formula & symmetry & functional & remark & top zone-centre optical mode [cm-1] & measured \\
\hline
TiNi4In3 & I4/mmm, #139 & MACE-MPA-0 (machine-learned potential) & without LO-TO splitting & 209 & - \\
AgMnTiSe4 & Imma, #74 & MACE-MPA-0 (machine-learned potential) & without LO-TO splitting & 231 & - \\
Cu5O8 & F-43m, #216 & PET-OMat-S (machine-learned potential) & without LO-TO splitting & 557 & - \\
Zn8Ag & I4/mmm, #139 & PET-OMAD-S (machine-learned potential) & without LO-TO splitting & 175 & - \\
Pb4MgS2Se3 & R-3m, #166 & PET-OMat-S (machine-learned potential) & without LO-TO splitting & 245 & - \\
Zr4C2SbS & P-6m2 & GGA-PBEsol & without LO-TO splitting & 570 & - \\
CoAu2PdIn & P3m1, #156 & MACE-MPA-0 (machine-learned potential) & without LO-TO splitting & 206 & - \\
Rh4CoNiZn6 & I4/mmm, #139 & MACE-MPA-0 (machine-learned potential) & without LO-TO splitting & 225 & - \\
TiIr7 & Fm-3m & PET-OMat-S (machine-learned potential) & without LO-TO splitting & 204 & - \\
Pd5Si2 & C2/c, #15 & MACE-MPA-0 (machine-learned potential) & without LO-TO splitting & 361 & - \\
Pd2Co13 & P-1, #2 & PET-OMat-S (machine-learned potential) & without LO-TO splitting & 254 & - \\
Hf4Ni3Zn & P4/mmm, #123 & SevenNet-l3i5 (machine-learned potential) & without LO-TO splitting & 152 & - \\
V12Cu3Ni & I4/mmm, #139 & MACE-MPA-0 (machine-learned potential) & without LO-TO splitting & 272 & - \\
CaInCl6 & Fm-3m, #225 & GGA-PBEsol & without LO-TO splitting & 307 & - \\
GeO2 & I4_1/amd, #141 & GGA-PBEsol & without LO-TO splitting & 797 & GeO2 (rutile-type, P42/mnm): highest zone-centre phonon = 873 cm⁻¹ (300 K, micro-Raman spectroscopy) \\
CdZn3S3Te & R3m, #160 & LDA & without LO-TO splitting & 304 & - \\